Calculated properties

Within HSE06, MgTi5 in P-6m2 is found to have a computed E_gap of 0.00 eV.
Within PBEsol, Sn2Ge4SiC in Fmm2 is found to have a computed E_gap of 0.00 eV.
Experiment gives WRh (phase not stated) a band gap of 0 eV (a metal, no gap). Within LAK, WRh in P4/mmm, No. 123 is found to have a computed E_gap of 0.00 eV.
ScPtPd2 in P4/mmm, No. 123 (15 GPa) was studied in HSE06, where its computed E_gap equals 0.00 eV.
Within PBEsol, TiV3O6 in R3, No. 146 is found to have a computed E_gap of 0.00 eV.
Within HSE06, Sn3Ge3Se2Te4 in Cm, No. 8 (4.5 GPa) is found to have a computed E_gap of 0.31 eV.
PbSiP2 in I-42d, No. 122 was studied in SCAN+rVV10, where its computed E_gap equals 0.00 eV.
PtIn in P63/mmc, No. 194 was studied in WC, where its computed E_gap equals 0.00 eV.
As measured, BeSe (F-43m) has a band gap of 4.0 eV. B8 BeSe was studied in HSE06+D3(BJ), where its computed E_gap equals 1.09 eV.
Within HSE06, Ga2Al3P2Sb3 in R3m, No. 160 (6 GPa) is found to have a computed E_gap of 0.95 eV.
Na2GeBr4 in Cmmm, No. 65 was studied in HSE06, where its computed E_gap equals 3.61 eV.
Within HSE06, ZrNb3C2N2 in P4/mmm is found to have a computed E_gap of 0.00 eV.
Cs2AgAuCd2Se4 in C2/m, No. 12 was studied in HSE06, where its computed E_gap equals 2.65 eV.
Ba2YSbO6 in Fm-3m (on the lattice of Ba2ScSbO6) was studied in TPSS, where its computed E_gap equals 4.80 eV.
CsTaOCl4 in C2, No. 5 was studied in r²SCAN, where its computed E_gap equals 3.48 eV.
Within HSE06+D3(BJ), InGeTe3 in P-31m is found to have a computed E_gap of 0.83 eV.
Within LC-ωPBE, FeF4 in Cmmm, No. 65 (-0.75% strain applied along the [100] axis) (remark: not the ground state) is found to have a computed E_gap of 8.22 eV.
Within HSE06, InAlO3 in P63/mmc, No. 194 is found to have a computed E_gap of 4.02 eV.
Within HSE06, MgCu2ZnGa2 in P-3m1, No. 164 is found to have a computed E_gap of 0.00 eV.
Within HSE06, RbAu3Se2 in P-3m1 is found to have a computed E_gap of 2.55 eV.
BaZnGa in P4/nmm, No. 129 was studied in HISS, where its computed E_gap equals 0.00 eV.
Measurements on Ni3Sn (P63/mmc) find a band gap of 0 eV (a metal, no gap). Cu3Au-type Ni3Sn was studied in HSE12, where its computed E_gap equals 0.00 eV.
Within rMS-RPBEl, CuV2O6 in P-1, No. 2 is found to have a computed E_gap of 1.20 eV.
Within HSE06, AlInS2Se in Cc, No. 9 is found to have a computed E_gap of 2.86 eV.